According to DFT-PBEsol, Nb₃TaN₄ (Imm2) (biaxial ε∥ = +2.4%, (001) plane) has a volume of 10.8 Å³/atom.
At the PET-OMAD-S (machine-learned potential) level, La2AuAgAl6 (P4mm) (+2% uniaxial strain along [010]) shows a volume of 20.6 Å³/atom.
At the DFT-r2SCAN level, Nb₂W (P3̄m1) shows a volume of 17.1 Å³/atom.
At the DFT-PBEsol level, ZrGeSi₂O₈ (C2) shows a volume of 16.9 Å³/atom.
At the DFT-PBE level, Zr₂BiKO₆ (Amm2) shows a volume of 14.8 Å³/atom.
According to rigid-ion Morse (force field), GeZrO₄ (Cmmm) (uniaxial strain ∥ [010]: +1%) has a volume of 11.1 Å³/atom. As measured, unstrained GeZrO4 (I41/a) has a volume of 10.41 Å³/atom (diffraction).
According to DFT-PBEsol, cubic SrF₂ (Fm3̄m) (biaxial ε∥ = -1.6%, (110) plane) has a volume of 15.7 Å³/atom. Measurements on unstrained SrF2 (Fm-3m) find a volume of 15.54 Å³/atom (diffraction).
At the PET-OMAD-S (machine-learned potential) level, Nb₂MoN₃ (P6̄2m) shows a volume of 10.2 Å³/atom.
According to DFT-PBE, Mo₆WC₇ (Cm) has a volume of 10.4 Å³/atom.
According to PET-OMat-S+D3(BJ) (machine-learned potential), chalcopyrite AlLiTe₂ has a volume of 28.9 Å³/atom.
At the SevenNet-0 (machine-learned potential) level, InAuK₂I₆ (P4/mmm) (at a pressure of 6 GPa) shows a volume of 34.8 Å³/atom.
According to PBE+U, otavite (CdCO₃) has a volume of 11.9 Å³/atom. Experiment gives it a volume of 11.39 Å³/atom (diffraction).